Computed values

Within DFT-PBEsol, a tin-for-gallium substitution in Mn2RhGa (F-43m) (1 in 8) (remark: not the ground state) is found to have a lattice parameter along the a axis of 5.967 Å, a mean dopant-site bond length (CN = 8) of 2.694 Å and a change in cell volume per atom of 0.576 %. Within DFT-PBEsol, Ag3SbSe3 (R-3) is found to have a lattice parameter along the a axis of 7.276 Å and a lattice parameter c of 20.82 Å. Within DFT-r2SCAN, CdSe (Pmmn) is found to have a lattice parameter along the a axis of 4.349 Å, a b of 13.44 Å and a lattice parameter c of 6.445 Å. Within DFT-HSE06, Mg2Cd2ZnS5 (Imm2) is found to have a lattice parameter along the a axis of 4.028 Å, a b of 4.029 Å, a lattice parameter c of 28.57 Å, a density ρ of 3.575 g/cc, a ⟨dNN⟩ of 2.446 Å and a smallest interatomic separation of 2.381 Å. Within DFT-r2SCAN, RbGaH2 (Pnma) is found to have a lattice parameter along the a axis of 7.476 Å, a b of 4.485 Å and a lattice parameter c of 9.470 Å. In experiments on RbGaH2 (Pnma), a = 7.454, b = 4.484, c = 9.547 Å (298 K, neutron powder diffraction, on the paper's own axes). Within DFT-r2SCAN, an iron-for-rhodium substitution in Li3RhH4 (Cmcm) (1 in 8) is found to have a lattice parameter along the a axis of 3.717 Å, a b of 8.920 Å, a lattice parameter c of 8.789 Å, a mean dopant-site bond length (CN = 4) of 1.605 Å and a change in cell volume per atom of -0.507 %. Ru3Co6Cu5 (P3m1) was studied in DFT-PBEsol (remark: doubtful), where its lattice parameter along the a axis equals 2.556 Å and its lattice parameter c equals 28.49 Å. TaWMo2Se8 (Imm2) was studied in r2SCAN+D3(BJ), where its lattice parameter along the a axis equals 3.341 Å, its b equals 25.85 Å and its lattice parameter c equals 5.787 Å. An iron-for-bismuth substitution (site 4 of 4) in Bi8Te3 (C2/m) (1 in 24) was studied in r2SCAN+rVV10, where its lattice parameter along the a axis equals 7.712 Å, its b equals 4.429 Å, its lattice parameter c equals 22.10 Å, its mean dopant-site bond length (CN = 3) equals 2.827 Å and its change in cell volume per atom equals -2.389 %. Within DFT-r2SCAN, Ni2Cu13 (P-1) is found to have a lattice parameter along the a axis of 4.346 Å, a b of 5.639 Å and a lattice parameter c of 7.542 Å. Mn3Fe3PtCo (P4mm) was studied in DFT-r2SCAN, where its lattice parameter along the a axis equals 3.705 Å, its lattice parameter c equals 7.835 Å, its density ρ equals 9.052 g/cc, its ⟨dNN⟩ equals 2.620 Å and its average distance d_avg from Co to the 12 nearest atoms equals 2.662 Å. A vanadium-for-strontium substitution in tetragonal SrCuO2 (1 in 8) was studied in DFT-PBEsol, where its lattice parameter along the a axis equals 3.880 Å, its lattice parameter c equals 3.309 Å, its mean dopant-site bond length (CN = 8) equals 2.206 Å and its change in cell volume per atom equals -3.604 %. CsRb2Au3As2 (R-3m) was studied in DFT-HSE06, where its lattice parameter along the a axis equals 6.493 Å, its lattice parameter c equals 20.88 Å, its density ρ equals 6.826 g/cc, its ⟨dNN⟩ equals 2.929 Å and its average distance d_avg from As to the 3 nearest atoms equals 2.497 Å. Sc substituting for Ti in ZrTiPd (I4mm) (1 in 9) was studied in DFT-r2SCAN, where its lattice parameter along the a axis equals 3.222 Å, its lattice parameter c equals 10.52 Å, its mean dopant-site bond length (CN = 13) equals 3.044 Å and its change in cell volume per atom equals 1.008 %. Within DFT-r2SCAN, CsKZnSn (Ama2) is found to have a lattice parameter along the a axis of 6.805 Å, a b of 8.243 Å and a lattice parameter c of 11.48 Å. Within DFT-HSE06, Cd3Hg2SeTe4 (R3m) is found to have a lattice parameter along the a axis of 4.587 Å, a lattice parameter c of 56.08 Å, a density ρ of 6.473 g/cc, a ⟨dNN⟩ of 2.788 Å and a smallest interatomic separation of 2.686 Å. antiperovskite La3AlN was studied in DFT-r2SCAN, where its lattice parameter along the a axis equals 5.101 Å. In the lab, it shows a = 5.095 Å (X-ray powder diffraction). Within DFT-HSE06, Au substituting for Ag in Ag2HgSnS2Se2 (C2) (25% Au) is found to have a lattice parameter along the a axis of 13.54 Å, a b of 5.765 Å, a lattice parameter c of 6.007 Å, a mean dopant-site bond length (CN = 4) of 2.770 Å and a change in cell volume per atom of -0.371 %. Within DFT-r2SCAN, an aluminum-for-indium substitution in weberite-type MgAg2InF7 (1 in 4) is found to have a lattice parameter along the a axis of 7.394 Å, a b of 10.43 Å, a lattice parameter c of 7.771 Å, a mean dopant-site bond length (CN = 6) of 1.816 Å and a change in cell volume per atom of -2.829 %. Within r2SCAN+rVV10, PdO2F2 (P-1) is found to have a lattice parameter along the a axis of 4.662 Å, a b of 5.379 Å and a lattice parameter c of 5.634 Å. Within DFT-r2SCAN, a tantalum-for-zirconium substitution (15-fold site) in Zr5Ge3 (P6_3/mcm) (10% Ta) is found to have a lattice parameter along the a axis of 8.055 Å, a lattice parameter c of 5.580 Å, a mean dopant-site bond length (CN = 15) of 3.222 Å and a change in cell volume per atom of -1.834 %. Ru3PtPd2Si3 (Pm) was studied in DFT-r2SCAN, where its lattice parameter along the a axis equals 6.094 Å, its b equals 3.771 Å and its lattice parameter c equals 6.176 Å. Within DFT-r2SCAN, Cd4Zn3Te7 (Imm2) is found to have a lattice parameter along the a axis of 4.491 Å, a b of 4.491 Å and a lattice parameter c of 44.83 Å. Within DFT-r2SCAN, Pd2Si (P31m) is found to have a lattice parameter along the a axis of 6.460 Å and a lattice parameter c of 3.516 Å. A vanadium-for-manganese substitution in L12 MnNi3 (Pm-3m) (1 in 8) was studied in DFT-r2SCAN (remark: doubtful), where its lattice parameter along the a axis equals 3.546 Å, its mean dopant-site bond length (CN = 12) equals 2.483 Å and its change in cell volume per atom equals -0.165 %. Within DFT-r2SCAN, a calcium-for-niobium substitution in lithium niobite (LiNbO2) (1 in 8) is found to have a lattice parameter along the a axis of 2.945 Å, a lattice parameter c of 10.40 Å, a mean dopant-site bond length (CN = 6) of 2.241 Å and a change in cell volume per atom of 2.507 %. Within DFT-r2SCAN, a germanium-for-oxygen substitution in pyrite-type IrO2 (1 in 32) is found to have a lattice parameter along the a axis of 4.926 Å, a mean dopant-site bond length (CN = 3) of 2.141 Å and a change in cell volume per atom of 2.760 %. Within DFT-r2SCAN, Zr2Cr3Si (P6_3/mmc) is found to have a lattice parameter along the a axis of 4.964 Å and a lattice parameter c of 8.375 Å. Within DFT-r2SCAN, a titanium-for-hafnium substitution (next to 2 Au, 6 Hf and 5 Zn) in Hf4AuZn3 (Pmm2) (1 in 16) is found to have a lattice parameter along the a axis of 3.285 Å, a b of 4.144 Å, a lattice parameter c of 10.78 Å, a mean dopant-site bond length (CN = 13) of 3.004 Å and a change in cell volume per atom of -0.775 %. Within DFT-r2SCAN, Y2ScInN4 (R3m) is found to have a lattice parameter along the a axis of 3.372 Å and a lattice parameter c of 32.51 Å. Within DFT-r2SCAN, an antimony-for-tellurium substitution (site 3 of 3) in a sheet of HfZr2Se3Te3 (1 in 9) is found to have a lattice parameter along the a axis of 3.852 Å, a b of 20.29 Å, a vertical distance between the top and bottom atoms of 3.748 Å, a mean dopant-site bond length (CN = 3) of 2.891 Å and a per-atom area change ΔA/A0 of -1.046 %. Within DFT-HSE06, Mg2CuGaSe4 (I-42m) is found to have a lattice parameter along the a axis of 5.809 Å and a lattice parameter c of 11.51 Å.